Computed values

Crystal	Space group	Theory	Heat of formation [eV atom⁻¹]	observed
Fr2AgInCl6	Fm-3m	r2SCAN+rVV10	-1.73	-
monoclinic C9H12INO3	P21	r2SCAN+rVV10	-0.34	-
Ca2InNbO6	P21/c	r2SCAN	-2.90	-
rhombohedral Sr2BiI	R-3m	r2SCAN+rVV10	-1.47	-
tetragonal La3YbCu2O8	P4mm	r2SCAN+U	-2.87	-
monoclinic Tl2SiS3	C2/m	r2SCAN+rVV10	-0.69	-
monoclinic NaTl2InCl6	P21/c	r2SCAN+rVV10	-1.53	-
triclinic NiFe3Cr2(PO4)6	P1	r2SCAN+U	-2.17	-
cubic WCo7	Fm-3m	r2SCAN	0.18	-
AcS2	P21/c	r2SCAN+rVV10	-2.20	-
trigonal LaAl2Ge2	P-3m1	r2SCAN	-0.55	-
tetragonal Ca2FeNi3P4	P-4m2	r2SCAN	-0.84	-
tetragonal Sr5Si3	I4/mcm	r2SCAN	-0.48	formation enthalpy = -350 kJ/mol (powder, 298 K, Knudsen effusion mass spectrometry and weight loss)
monoclinic Zr2Te	C2/m	r2SCAN+rVV10	-0.72	-
monoclinic Fe5Rh2Pt5	C2/m	r2SCAN	-0.21	-
monoclinic K2CeYTe4	P2/m	r2SCAN+rVV10	-1.66	-